Computed values

Task: estimate the PBE result for D022 NbAl3.
Answer: average DOS within approximately ±0.2 eV of the Fermi level 0.138 states/eV per atom

Experimentally, unstrained Cu2O (Pn-3m) has a hole mass of 0.58 m_e (cyclotron resonance).
Task: estimate the PBEsol result for cuprite (Cu2O) (-0.5% biaxial strain in the (001) plane).
Answer: hole effective mass (harmonic mean over directions) 0.345 m_e, strain-induced change in total energy 0.121 meV per atom and mean in-plane stress (negative in compression) -0.198 GPa

Experiment gives unstrained SrS (Fm-3m) a volume of 27.14 Å³/atom (diffraction).
Task: estimate the PBEsol result for B1 SrS (+2.4% uniaxial strain along [111]).
Answer: volume per atom 27 Å^3/atom

Task: estimate the PBEsol result for TiSiC2 [P-4m2, #115].
Answer: Hill-averaged shear modulus GH 72.43 GPa, VRH Young's modulus 193.0 GPa, elastic stiffness constant C11 365.0 GPa, elastic stiffness constant C12 59.43 GPa and elastic stiffness constant C13 143.4 GPa

In the lab, V (Im-3m) shows a = 3.039 Å (293 K) and a density of 5.96 g/cm³ (bcc, 293 K).
Q: What does PBEsol give for V [Im-3m, #229]?
A: The cell length a is 2.960 Å, the theoretical density is 6.525 g cm⁻³, the mean distance to the closest neighbouring atom is 2.563 Å, the smallest first-neighbour distance of vanadium is 2.563 Å and the distance from V to its farthest first-shell neighbor is 2.563 Å.

Experimentally, In0.5Al0.5P (zincblende random alloy, F-43m) has a smallest direct gap of 2.6 eV (film, low-temperature optical absorption).
Q: What does RPBE give for indium aluminum phosphide (InAlP2) [P3m1, #156] (on the lattice of GaAlP2)?
A: The calculated minimum direct band gap is 1.923 eV.

Q: What does PBEsol give for zirconium tantalum germanide (ZrTaGe2) [R-3m, #166]?
A: The wavenumber of the lowest-lying optical phonon at the Brillouin zone centre (negative if imaginary) is 128.8 1/cm, the phonon-limited basal-plane resistivity at 300 K is 46.00 μΩ·cm, the 300 K lattice-scattering resistivity along c is 45.85 μΩ·cm, the electron-phonon coupling constant λ is 0.676 and the electron mean free path (EMFP) at 300 K is 3.454 nm.

Task: estimate the LAK result for HfTi [P4/mmm].
Answer: average DOS within approximately ±0.4 eV of the Fermi level 1.444 states/eV per atom and ΔH_mix from the Fm-3m end members Hf and Ti 32.97 meV per atom

Q: What does PBEsol give for magnesium zinc selenide (MgZn3Se4) [I-42m, #121] (remark: without LO-TO splitting)?
A: The ω_max(Γ) is 292 1/cm.

Experiment gives PbTe (Fm-3m) a volume of 33.90 Å³/atom (diffraction).
Q: What does PBE give for rock-salt PbTe?
A: The volume per atom is 35 Å^3/atom.

Task: estimate the PBEsol result for titanium oxide (TiO) [P63/mmc, #194] (remark: without LO-TO splitting).
Answer: ω_max(Γ) 498 1/cm

Q: What does MS2 give for the Bi-In compound BiIn2 [Fm-3m, #225] (on the lattice of AuIn2)?
A: The calculated bandgap energy is 0.0 eV.